DFT results

## Br5 Ca2 Ga1 Se1 (No. 156)
r2SCAN+rVV10 results
formation energy: -1.77 eV per atom

## CsCl-type IrAl
DFT-r2SCAN results
formation energy: -1.04 eV per atom
lab value: formation enthalpy -185.5 kJ/mol (powder, direct synthesis calorimetry)

## Cu3BeScTe4 (P-43m)
DFT-r2SCAN results
formation energy: -0.44 eV per atom

## titanium tin oxide Ti2SnO6 (No. 15)
DFT-r2SCAN results
formation energy: -2.82 eV per atom

## magnesium neptunium oxide MgNpO4 (No. 65)
DFT-r2SCAN results
formation energy: -3.04 eV per atom

## Cl2 Cs1 F2 Rb1 (No. 107)
r2SCAN+rVV10 results
formation energy: -2.06 eV per atom

## AlB2-type LuB2 (No. 191)
DFT-r2SCAN results
formation energy: -0.75 eV per atom

## Ag2 I2 Pb1 Se1 (No. 160)
DFT-r2SCAN results
formation energy: -0.40 eV per atom

## Ge1 K2 O2 S1 (No. 12)
DFT-r2SCAN results
formation energy: -1.64 eV per atom

## F1 Lu1 O1 (No. 166)
DFT-r2SCAN results
formation energy: -4.12 eV per atom

## lithium magnesium zirconium nitride Li3MgZrN3 (No. 160)
DFT-r2SCAN results
formation energy: -1.08 eV per atom

## sodium lithium titanium oxide Na3LiTi2O6 (No. 12)
DFT-r2SCAN results
formation energy: -2.72 eV per atom

## Sr2Os3B5 (C2)
DFT-r2SCAN results
formation energy: -0.38 eV per atom

## I3 P12 Y1 (No. 2)
r2SCAN+rVV10 results
formation energy: -0.38 eV per atom

## Al2 As1 H1 Te1 (No. 156)
DFT-PBEsol results
formation energy: -0.26 eV per atom

## lead fluoride PbF4 (No. 160)
DFT-r2SCAN results
formation energy: -2.02 eV per atom
lab value: PbF4 (I4/mmm): formation enthalpy -930 kJ/mol (298 K)